First-principles data

Na2AgScF6 in Fm-3m by PBE -> calculated minimum direct band gap 2.322 eV
Zr2Ba3O7 in #139, at the lattice parameters of Sr3Zr2O7 by HSE06 -> calculated minimum direct band gap 4.772 eV
Na3LiS4 in P3m1, +2% biaxial strain in the (0001) plane, other dimensions held by r2SCAN0 -> calculated minimum direct band gap 3.383 eV
rhombohedral GeTe, uniaxial [11-20] strain of +1% by PBE0@PBE -> calculated minimum direct band gap 1.239 eV
K2NiF4-type SnBa2O4 by GW (G0W0@PBE) -> calculated minimum direct band gap 4.626 eV
CdZn2Mg3S3Se3 in #157, uniaxial [0001] strain of +1.2% by PBE -> calculated minimum direct band gap 1.737 eV
β-tridymite SiO2 in #194, +1.6% (10-10) biaxial strain, out-of-plane dimension fixed by HSE06@PBE -> calculated minimum direct band gap 7.084 eV [observed: unstrained SiO2 (P42/mnm): optical gap 8.75 eV (single crystal, 290 K, optical absorption threshold)]
ordered Sn0.5Si0.5O2 in #3 by PBE0 -> calculated minimum direct band gap 5.278 eV
Mg2Cd4Se3Te3 in P3m1, at 1.5 GPa by optB88-vdW -> calculated minimum direct band gap 0.597 eV
TiO2 in P3221 by LAK -> calculated minimum direct band gap 4.056 eV [observed: TiO2 (anatase, I41/amd): smallest direct gap 3.5 eV]
beta-SiC by PBE0 -> calculated minimum direct band gap 6.550 eV [observed: smallest direct gap 6.0 eV (3C, 298 K)]
Mg2CdZnO4 in P3m1, +2.25% shear strain between [1-100] and [0001] by GW (G0W0@PBE) -> calculated minimum direct band gap 2.064 eV